DFT results

Formula, Space group, System, Theory, Remark, Result, experiment
cubic Mg2NiCu, "Fm-3m, #225", -, LDA, -, lowest zone-center optical phonon frequency (negative if imaginary) 120.1 cm^-1, -
monoclinic Ca6S5(010) surface, "C2/m, #12", 17.9 Å thick film, HISS, -, ionization potential (IP) 3.15 eV, -
triclinic Cu2As2ClF9, "P1, #1", intermediate pair configuration, HSE06+D3(BJ), not the ground state; doubtful: it includes the strain energy of another functional's geometry, binding energy Eb of the defect pair (negative for attraction) -0.219 eV, -
tetragonal NdNi2GeSb, "P4/nmm, #129", -, GGA-PBEsol, -, magnetic moment 0.67 μ_B/atom, -
monoclinic LaAu6, "C2/c, #15", "neutral vacant gold site (site 1 of 3), cell size N_atoms = 28", HSE, -, mean density of states in a window of roughly ±0.4 eV centred on EF 0.318 states/eV per atom, -
ScPtCu, I4mm, "(100) surface, 8.4 Å film", BEEF-vdW, -, mean density of states in a window of roughly ±0.2 eV centred on EF 0.472 states/eV per atom, -
hexagonal Ta2Mn3Au, "P6_3/mmc, #194", -, HSE, -, computed VBM–CBM gap 0.00 eV, -
ScNb2O6, P21/c, "(010) surface, 7.1 Å film", r²SCAN, -, workfunction 4.26 eV, -
orthorhombic La2Ir3CuAl4, "C222, #21", "neutral copper-on-lanthanum antisite, relative to the pure elements, supercell of 30 atoms", r²SCAN, -, E_form 3.48 eV, -
Ca3AuSn3Ge2, P-62m, -, r²SCAN, -, E_f -0.57 eV atom⁻¹, -
monoclinic In2Al3P5(100) surface, "C2, #5", 4.4 Å thick film, GGA-PBEsol, -, γ_surf 1.29 J m-2, -
Mo2Cr3C2, C2/m, -, r²SCAN, -, Debye temperature from elastic wave velocities 647.6 K, -
hexagonal YbPt2B, "P6_222, #180", -, r²SCAN, -, E_f -0.98 eV atom⁻¹, -
keatite (SiO2), P43212, "neutral Si vacancy (site 2 of 2), 36-atom cell, Si-rich", vdW-DF-C09, doubtful: it includes the strain energy of another functional's geometry, E_form 15.87 eV, -
trigonal CsMnBiCl6(11-20) surface, "P312, #149", 6.8 Å thick film, HISS, -, max. atomic spin moment ms 4.503 μB, -
orthorhombic Ni3V2O8 (nickel orthovanadate), "Cmce, #64", "substitutional hafnium on the vanadium site, substitution level 1/4", HSE, -, computed largest energy gap near the Fermi level 2.253 eV; computed energy gap between occupied and unoccupied states 0.195 eV; net μ_spin per cell 11 μB; max. atomic spin moment ms 1.717 μB, "undoped Ni3V2O8 (Kagome staircase, Cmce): band gap 2.29 eV (single crystal, 300 K, optical absorption)"
rhombohedral Zr4Co7Ge3Si3, "R3m, #160", "neutral vacant cobalt site (6-fold site), cell size N_atoms = 34", r²SCAN+rVV10, "doubtful: the average over energy may be far from the value at the Fermi level itself, and can even change the other way", mean density of states in a window of roughly ±0.4 eV centred on EF 0.469 states/eV per atom, -
rhombohedral BaPtGa2, "R-3m, #166", "substitutional strontium on the barium site, substitution level 1/8", HSE, -, mean density of states in a window of roughly ±0.4 eV centred on EF 0.598 states/eV per atom, -
Ti8Si2C3N3, P-3m1, -, HSE, -, mean density of states in a window of roughly ±0.4 eV centred on EF 0.237 states/eV per atom, -
C15 YbPt2, -, -, HSE12s, -, mean density of states in a window of roughly ±0.4 eV centred on EF 0.495 states/eV per atom, -
stannite copper zinc germanium sulfide, -, "substitutional vanadium on the zinc site, substitution level 1/4", r²SCANh, "doubtful: the moment doesn't fit the electron count, so bands are partly filled on this k-mesh", computed largest energy gap near the Fermi level 0.436 eV; computed energy gap between occupied and unoccupied states 0.000 eV; net μ_spin per cell 1.25 μB; max. atomic spin moment ms 1.613 μB, "undoped Cu2ZnGeS4 (stannite, I-42m): band gap 2.25 eV (300 K, direct)"
monoclinic La3Pd4Zn4, "C2/m, #12", "substitutional lithium on the palladium site (next to 3 La and 6 Zn), substitution level 1/12", r²SCAN, -, substitution energy 1.55 eV, -
tetragonal SrPdZnGe2(100) surface, "I-4m2, #119", 6.4 Å thick film, LDA, -, workfunction 4.05 eV, -
MgTiIrPt, I-4m2, "(100) surface, 4.1 Å film", HSE, -, mean density of states in a window of roughly ±0.2 eV centred on EF 0.453 states/eV per atom, -